Compound; Space group; Case; Theory; Remark; Result; expt.
CoIn2TiO6; R3; under biaxial strain of +2.25% in the (0001) plane; GGA-PBEsol; -; cell volume per atom 11.5 Å^3/atom; -
NaNCO; R3m; at p = 4 GPa; DFT-LDA; -; cell volume per atom 11.7 Å^3/atom; NaNCO (R3m) at ambient pressure: volume 13.93 Å³/atom (diffraction)
Hf2ZnAl; Amm2; -; HISS+SOC; -; "average DOS within approximately ±0.2 eV of the Fermi level 0.458 states/eV per atom; mean Fermi velocity ⟨vF⟩ 6.192 10⁵ m/s"; -
ScSb3Se4Te2; Cm; -2% uniaxial strain along [010]; r²SCAN+D3(BJ); -; calculated lowest direct band-gap energy E_dir 0.860 eV; -
ordered Sn0.75Ge0.25Te; Cmmm; -; r²SCAN; -; calculated band-gap energy 0.00 eV; -
Ce2CuO4; I4/mmm; -; r²SCAN; -; enthalpy of formation -2.95 eV per atom; -
ordered AlP0.4As0.6; I-4m2; -; mBJ; -; median optical transition energy 5.208 eV; -
Sn2H4O2SSe; Pc; -; HSE; -; calculated lowest direct band-gap energy E_dir 3.438 eV; -
ScAl2BP4; Imm2; -; HSE; -; average DOS within approximately ±0.2 eV of the Fermi level 0.159 states/eV per atom; -
double perovskite Ca3WO6; -; under biaxial strain of +0.5% in the (100) plane; SevenNet-0 (machine-learned potential); -; cell volume per atom 13.4 Å^3/atom; unstrained Ca3WO6 (P21/c): volume 12.91 Å³/atom (diffraction)
MgCe2FeO6; C2/m; at p = 6 GPa; GGA-PBEsol; doubtful; "largest atomic spin magnetic moment 0.000 μ_B; average DOS within approximately ±0.2 eV of the Fermi level 1.145 states/eV per atom; spin polarization ratio near the Fermi energy -78.71 %"; -
Y2BiO2; I4/mmm; -; MACE-MPA-0 (machine-learned potential); -; enthalpy of formation -2.77 eV per atom; -
LaCuSe; P4/nmm; -; r²SCAN; -; cell volume per atom 25.3 Å^3/atom; -
Mo3Al; Fm-3m; -; optB88-vdW; -; calculated band-gap energy 0.00 eV; Mo3Al (A15, Pm-3n): band gap 0 eV (a metal, no gap)
Y3GaO6; Cmc21; +2.4% uniaxial strain along [100], other dimensions held; HSE; doubtful; orientationally averaged effective hole mass (harmonic average) 1.810 m_e; -
LiY2RuO6; C2/m; -; SevenNet-l3i5 (machine-learned potential); -; enthalpy of formation -2.37 eV per atom; -
Pd2Pt4Ge3; Amm2; -; r²SCAN; -; cell volume per atom 15.4 Å^3/atom; -
In4AlP4Sb; Imm2; -1.5% biaxial strain in the (001) plane; HSE; -; calculated band-gap energy 0.93 eV; -
VNi5; C2/m; -; r²SCAN+rVV10; -; average DOS within approximately ±0.2 eV of the Fermi level 1.000 states/eV per atom; -
MgHgCdS3; P3m1; -; PBE0; -; calculated lowest direct band-gap energy E_dir 2.322 eV; -
Ti3MoRh2; P-3m1; -; BEEF-vdW; -; average DOS within approximately ±0.4 eV of the Fermi level 0.583 states/eV per atom; -
CoNi2Sn3; P-3m1; -; AM05; -; enthalpy of formation -0.03 eV per atom; -
Cd5Li4; I4/mmm; -; r²SCAN; doubtful; average DOS within approximately ±0.2 eV of the Fermi level 0.280 states/eV per atom; -
FeMgIn3; Pm-3m; -; PET-OMat-S (machine-learned potential); not the ground state; bulk elastic modulus 44 GPa; -